{"formula": "Ga2 Na2 O12 Si3 Th1", "sg": "I4_1/acd, no. 142", "xc": "r2SCAN", "calculated energy band gap [eV]": 4.77}
{"formula": "W4(N2H)(N3)23", "sg": "P1", "xc": "HSE06+D3", "calculated energy band gap [eV]": 1.78}
{"formula": "Y2Zr2O7 pyrochlore", "xc": "HSE06", "calculated energy band gap [eV]": 4.39}
{"formula": "Rh2 Sc1 Te2 Y1", "sg": "P-4m2, no. 115", "xc": "HSE06", "calculated energy band gap [eV]": 1.01}
{"formula": "monoclinic Cu2GeS3", "xc": "HSE06", "calculated energy band gap [eV]": 1.35, "experiment": "band gap = 1.59 eV (exciton photoluminescence)"}
{"formula": "YSe", "sg": "P63/mmc", "xc": "r2SCAN", "calculated energy band gap [eV]": 0.00, "experiment": "YSe (Fm-3m): band gap = 0 eV (a metal, no gap)"}
{"formula": "B7 Mg1", "sg": "Cmmm, no. 65", "xc": "HSE06", "calculated energy band gap [eV]": 0.73, "experiment": "B7 Mg1 (Imma): band gap = 1.9 eV (single crystal, UV-vis spectroscopy)"}
{"formula": "Al2 As1 Sb1", "sg": "Pmn2_1, no. 31", "xc": "HSE06", "calculated energy band gap [eV]": 1.40}
{"formula": "beta-MgMoO4", "sg": "C2/m, no. 12", "xc": "HSE06", "calculated energy band gap [eV]": 5.20, "experiment": "band gap = 4.97 eV (single crystal, optical absorption edge)"}
{"formula": "Sr4YAlO6Cl2", "sg": "Pmma", "xc": "HSE06", "calculated energy band gap [eV]": 5.31}
{"formula": "Ce2 O7 Y2", "sg": "Fd-3m, no. 227", "xc": "HSE06", "calculated energy band gap [eV]": 3.24}
{"formula": "Ga1 Mo1 N1 O5 Sr2", "sg": "Cc, no. 9", "xc": "HSE06", "calculated energy band gap [eV]": 4.13}